First-principles data

Crystal  Space group  Functional  Average volume per atom [Å3/atom]  expt.
AlIn₄GaSe₆  Cm  PET-OMAD-S+D3(BJ) (machine-learned potential)  25.9  -
hexagonal InGaO3  P63/mmc  HSE06  11.5  volume = 11.42 Å³/atom (diffraction)
CaTaPd6  P4/mmm  r2SCAN  16.2  -
Ni6TiSiGe3  P-6m2  PBEsol  12.3  -